Simulation summary

With HSE06@PBE, we obtain for ordered Ge1.5Si1.5N4 in C2 (-3% uniaxial strain along [001]) a theoretical minimum direct band gap of 4.416 eV. With revPBE, we obtain for GaTlZnO4 in R3m (at 3 GPa) a theoretical minimum direct band gap of 0.576 eV. Calculations on ordered LiCl0.5Br0.5 in R-3m with PBE yield a theoretical minimum direct band gap of 5.023 eV. Calculations on rock-salt LiCl in Fm-3m with revPBE yield a theoretical minimum direct band gap of 6.208 eV. In the lab, it shows a band gap of 9.4 eV. With GW (G0W0 from PBE), we obtain for ordered Zr0.25Ti0.75O2 in P-4m2 (+1.5% uniaxial strain along [110]) a theoretical minimum direct band gap of 3.774 eV. Calculations on AuNaCs2Cl6 in I4/mmm with PBE+D3(BJ) yield a theoretical minimum direct band gap of 0.878 eV. Calculations on Ti2HfPb3O9 in Cmmm with PBEsol yield a theoretical minimum direct band gap of 2.049 eV. Calculations on Cr2MoSi6 in C222 with r2SCAN yield a theoretical minimum direct band gap of 0.626 eV. With HSE06@PBE, we obtain for GaAlIn2O6 in R3 a theoretical minimum direct band gap of 3.926 eV. With rev-vdW-DF2, we obtain for ordered Si0.75Ge0.25O2 in R-3 (-1.5% biaxial strain in the (0001) plane) a theoretical minimum direct band gap of 3.277 eV. With HSE06@PBE, we obtain for SnGe3Se3Te in Pm (+3.6% shear strain between [100] and [010]) a theoretical minimum direct band gap of 0.903 eV. Calculations on ZrSi5N8 in Pm with PBE yield a theoretical minimum direct band gap of 2.692 eV. Calculations on Al2Se3 in R3 (+2.25% biaxial strain in the (0001) plane) with PBEsol yield a theoretical minimum direct band gap of 0.964 eV. Measurements on unstrained Al2Se3 (wurtzite, P63mc) find a band gap of 3.1 eV (298 K). With HSE06@PBE, we obtain for SnCdO2 in P4mm (on the lattice of SnZnO2) a theoretical minimum direct band gap of 1.538 eV. Calculations on B6N5As in Cm (at 8 GPa) with HSE06@PBE yield a theoretical minimum direct band gap of 2.176 eV. Calculations on WNbCsO6 in Imma with PBEsol yield a theoretical minimum direct band gap of 2.998 eV. With HSE06@PBE, we obtain for cubic lanthanum aluminium oxide (-0.8% biaxial strain in the (001) plane) a theoretical minimum direct band gap of 5.250 eV. Measurements on unstrained LaAlO3 (R-3c) find a band gap of 5.6 eV (single crystal, optical measurement). With GW (G0W0 from PBE), we obtain for w-boron monoarsenide a theoretical minimum direct band gap of 2.835 eV. Measurements on BAs (F-43m) find a smallest direct gap of 4.12 eV (298 K, ellipsometry). With HSE06, we obtain for Au2CsCl3 in Cmcm a theoretical minimum direct band gap of 3.188 eV. Calculations on ordered Ge0.5Si0.5O2 in C2 (at 6 GPa) with HSE06@PBE yield a theoretical minimum direct band gap of 6.224 eV. Calculations on hafnium(IV) silicate in F-43m with PBEsol0 yield a theoretical minimum direct band gap of 7.111 eV. With PBE, we obtain for AlIn2Cu3O6 in C2/m (+2% biaxial strain in the (001) plane) a theoretical minimum direct band gap of 1.089 eV. With LDA, we obtain for anatase hafnium(IV) oxide a theoretical minimum direct band gap of 4.540 eV. In the lab, HfO2 (monoclinic, P21/c) shows a smallest direct gap of 5.61 eV (powder, 300 K, diffuse reflectance). With GW (G0W0 from PBE), we obtain for CaMg2AsBi in P3m1 a theoretical minimum direct band gap of 1.131 eV. With GW (G0W0 from PBE), we obtain for HfZr2SnO8 in P-4m2 a theoretical minimum direct band gap of 3.632 eV. With HSE06@PBE, we obtain for trigonal lithium metaniobate (started as Cc) a theoretical minimum direct band gap of 5.483 eV. Measurements on LiNbO3 (R3c) find a smallest direct gap of 4.12 eV (optical absorption). Calculations on Zr2LaNaO6 in Imm2 (-1% uniaxial strain along [010]) with HSE06@PBE yield a theoretical minimum direct band gap of 5.807 eV. Calculations on ordered W0.25Mo0.75Te2 in P-6m2 (+1% uniaxial strain along [0001]) with HSE06@PBE yield a theoretical minimum direct band gap of 1.489 eV. With PBE0, we obtain for ordered Sn0.125Si0.875 in P-43m (-1% biaxial strain in the (001) plane) a theoretical minimum direct band gap of 1.467 eV. With HSE06@PBE, we obtain for HfSiC2 in R3m a theoretical minimum direct band gap of 2.119 eV. Calculations on In2Al3P2As3 in R3m (-1.5% biaxial strain in the (11-20) plane) with WC yield a theoretical minimum direct band gap of 0.920 eV. With HSE06@PBE, we obtain for TaRb3O8 in I-42m a theoretical minimum direct band gap of 5.646 eV.